First-principles data

ordered In$_{0.5}$GaAl$_{0.5}$O$_{3}$ [R3, rhombohedral] (-0.5% biaxial strain in the (0001) plane) was studied in DFT (PBE), where its E$_{strain}$ equals 0.812 meV per atom and its average in-plane stress (σ$_{xx}$ + σ$_{yy}$)/2 (tensile > 0) equals -2.165 GPa.

Within DFT (PBEsol), MnPt$_{3}$ [Pm-3m, cubic] (on the lattice of MnCo3) is found to have a magnetic moment per atom of 0.00 μB/atom. Experimentally, unstrained MnPt3 (Cu3Au type, Pm-3m) has a saturation moment per atom of 1.01 μB (0 K, ordered state).

Within PET-OMAD-S (machine-learned potential), ScGaP$_{2}$O$_{8}$ [P-4, tetragonal] (-2% biaxial strain in the (001) plane) is found to have a volume of 16.7 A^3/atom.

TiTaN2 [P4/mmm] (+2% biaxial strain in the (001) plane) was studied in PET-OMat-S (machine-learned potential), where its volume equals 10.6 A^3/atom.

In$_{3}$PAsSb [Cm, monoclinic] was studied in DFT (PBEsol), where its mean In-site bond distance (CN = 4) equals 2.670 Å.

ordered Ta$_{0.2}$Nb$_{0.8}$P [P-6m2, hexagonal] (+1% biaxial strain in the (0001) plane) was studied in DFT (PBE), where its volume equals 16.2 A^3/atom.

CaF$_{2}$ [Fm-3m, cubic] was studied in WC (remark: without LO-TO splitting), where its top zone-centre optical mode equals 332 cm⁻¹. When it is measured, the highest zone-centre phonon is 320 cm⁻¹ (fluorite, Raman spectroscopy).

Within PET-OMat-S (machine-learned potential), PtNiSi$_{2}$ [Pmc2$_{1}$, orthorhombic] is found to have a volume of 13.7 A^3/atom.

ordered CuIn$_{0.75}$Ga$_{0.25}$O$_{2}$ [P2/m, monoclinic] (at 6 GPa) was studied in r2SCAN0, where its calculated band-gap energy equals 2.94 eV.

Within DFT-LDA, KInBr2 [P-3m1] is found to have a volume of 33.1 A^3/atom.

Ni$_{3}$Cu [I4/mmm, tetragonal] was studied in DFT (PBEsol), where its magnetic moment per atom equals 0.42 μB/atom.

α-quartz SiO$_{2}$ (+0.5% biaxial strain in the (0001) plane) was studied in HSE06@PBE, where its calculated band-gap energy equals 7.76 eV. Measurements on SiO2 (P3221) find an optical gap of 8.5 eV (the onset of absorption, not the exciton's peak, at 80 K, by optical absorption, on a single crystal).